Calculated properties

- MnCoF₄ (manganese cobalt fluoride) in Cmmm, No. 65: CHGNet 0.3.0 (machine-learned potential) (remark: without LO-TO splitting) highest optical phonon frequency at Γ 375 1/cm
- LaTeF in P4/nmm, No. 129: revPBE CBM effective mass 0.43 mₑ
- Ga3AlAs4 in P3m1: PBEsol+D3 hole effective mass m_h* harmonically averaged over directions 0.129 mₑ
- MgGeN2 in P3m1, -1% biaxial strain in the (0001) plane: LDA calculated band gap 0.47 eV [experiment: MgGeN2 (Pna21): band gap = 4.28 eV (film, optical transmittance)]
- OsRuB₄ (osmium ruthenium boride) in Pmm2, No. 25, -2% isotropic strain within the (001) plane: MACE-MPA-0 (machine-learned potential) cell volume per atom 8.7 Å³ per atom
- Be₃MgO₄ (beryllium magnesium oxide) in I4̄2m, No. 121, -1.5% isotropic strain within the (100) plane: r2SCAN unit cell dimension c 7.682 Å, mass per unit volume 3.069 g/cc, average distance from each atom to its closest neighbor 1.683 Å, shortest O nearest-neighbour distance 1.644 Å, longest O–neighbour distance in the first coordination sphere 1.685 Å, strain perpendicular to the (100) plane 1.433 %
- ordered W₀.₅Mo₀.₅Se₂ in P6̄m2, No. 187: PBE+D3(BJ) cell volume per atom 19.8 Å³ per atom
- AlGaAs2 in P-4m2, on the lattice of AlGaP2: PBE (remark: doubtful) CBM effective mass 0.34 mₑ
- Ge₃TiO₈ in C2/m, No. 12: LDA calculated min. direct gap 1.804 eV
- yavapaiite-type MoBaP₂O₈, uniaxial strain ∥ [001]: -1%: PBEsol cell volume per atom 14.2 Å³ per atom [experiment: unstrained MoBaP2O8 (C2/m): volume = 14.06 Å³/atom (diffraction)]
- InScO3 in R3c: r2SCAN CBM effective mass 0.40 mₑ
- Ga₂B₂N₃P in Pmm2, No. 25: LDA formation energy from the elements -0.32 eV per atom
- Al5N3As2 in I-4m2: PBE formation energy from the elements -0.72 eV per atom
- rock-salt carborundum: rev-vdW-DF2 (remark: doubtful: it includes the strain energy of another functional's geometry) relative total energy (R3m phase taken as zero) 739.3 meV/atom
- ordered FeSe₀.₅Te₀.₅ in Pmmn, No. 59: PBEsol magnetic moment per atom 0.79 μB/atom
- Fe-Co-Ni compound FeCoNi₂ in Pmmm, No. 47: EAM (force field) cell volume per atom 11.1 Å³ per atom
- beta-cristobalite silicon(IV) oxide in I4̄2d, No. 122: HSE06+D3(BJ) calculated min. direct gap 7.519 eV [experiment: SiO2 (P42/mnm): optical gap = 8.75 eV (single crystal, 290 K, optical absorption threshold)]
- La3Ti2N3O4 in I-4m2, -1.5% uniaxial strain along [001]: r2SCAN calculated band gap 1.28 eV
- gallium bismide (GaBi) in R3̄m, No. 166: PBEsol cell volume per atom 25.5 Å³ per atom
- ZrTi₂VSi₄ (zirconium titanium vanadium silicide) in Pmmm, No. 47, at a pressure of 3 GPa: LDA calculated band gap 0.00 eV
- AlB₅N₄P₂ in P3m1, No. 156: PBE+D3(BJ) unit cell dimension a 2.671 Å, unit cell dimension c 20.47 Å, mass per unit volume 2.612 g/cc, average distance from each atom to its closest neighbor 1.655 Å
- B2 caesium iodide: SevenNet-l3i5 (machine-learned potential) cell volume per atom 51.0 Å³ per atom [experiment: volume = 47.62 Å³/atom (diffraction)]
- PbFCl-type BaFI, uniaxial strain ∥ [110]: -1.5%: HSEsol calculated min. direct gap 5.022 eV
- Ti-W compound TiW₄ in C2/m, No. 12, uniaxial strain ∥ [010]: -1.5%: PET-OMat-S (machine-learned potential) cell volume per atom 16.0 Å³ per atom